Formula  Symmetry  System  Method  Remark  Calculated Eg [eV]  experiment
HfMoSi  Pnma  (010) surface, 6.9 Å film  DFT (PBE)  -  0.00  -
TiSnPtSe6  Cm  -  DFT-LDA  doubtful: the gap is so narrow that the bands may be crossed or inverted  0.04  -
GeTiO4  P-421m  (100) surface, 6.8 Å film  DFT (PBE)  -  2.30  -
ordered Ge0.5Sn1.5SiN4  Pm  -  HSE03  -  2.48  -
In2AlP3  Imm2  (010) surface, 18.2 Å film  HSE06@PBE  -  1.87  -
ordered In0.625Ga0.125Al0.25P0.75As0.25  Cm  -  HSE06@PBE  -  1.07  -
ordered In0.5Al0.5N  I-42d  -  DFT (PBEsol)  -  1.37  In0.5Al0.5N (alloy, wurtzite, P63mc): optical gap = 2.56 eV (film, sputtered on sapphire, degenerate n-type 10^20-10^21 cm-3, Burstein-Moss shifted)
HgMg3S2Se2  P1  -  PBEsol+D3(BJ)  -  1.40  -
Ba2Li2CS  P-6m2  (11-20) surface, 8.3 Å film  PBE0@PBE  -  1.00  -
SbGaSe2Te  Cm  2D slab, 2 layers  PBE+D3(BJ)  -  0.00  -
stishovite (SiO2)  P42/mnm  (100) surface, 10.6 Å film  HSE06@PBE  -  6.52  bulk SiO2 (P42/mnm): optical gap = 8.75 eV (single crystal, 290 K, optical absorption threshold)
Sc2Pt3Si2  -  slab cut parallel to the (010) plane, about 9 Å thick, with Hf for the outermost Sc  DFT (PBEsol)  -  0.00  -
ordered Ge0.5Si0.5O2  P21  -  PBE0@PBE  -  6.50  -
beta-PtI2  -  -  DFT (PBEsol)  -  0.96  -
3C-SiC  F-43m  (110) surface, 9.2 Å film, hydrogen-capped  PBE0@PBE  -  3.62  bulk SiC (cubic 3C zincblende, F-43m): band gap = 2.4 eV
AlCu  P4/mmm  -  DFT-LDA  -  0.00  AlCu (C2/m): band gap = 0 eV (metallic, no gap)
ordered W0.5Mo0.5S2  C2/m  -  HSE06@PBE  -  1.31  W0.5Mo0.5S2 (alloy, P63/mmc): band gap = 1.4 eV (photoluminescence at ambient conditions)
BaMgGe  -  slab cut parallel to the (100) plane, about 12 Å thick  r2SCAN meta-GGA  -  0.00  -
Na6ZnGe2  C2/m  (010) surface, 7.8 Å film  PBEsol+D3(BJ)  -  0.00  -
R8 Si  R-3  (10-11) surface, 10.5 Å film, hydrogen-capped  DFT (PBE)  -  0.48  bulk Si (diamond, Fd-3m): band gap = 1.14 eV
zinc-blende ZnS  -  (110) surface, 5.7 Å film  DFT-LDA  -  2.30  bulk ZnS (zincblende, F-43m): band gap = 3.66 eV (300 K)
rock-salt AgCl  -  -  r2SCAN meta-GGA  -  1.43  band gap = 3.25 eV
Fe2NiO3  I4/mmm  (001) surface, 13.0 Å film  DFT (PBE)  -  0.00  -
ordered Mg0.5Zn0.5I2  P2/m  2D slab, 2 layers  PBE+D3(BJ)  -  1.99  -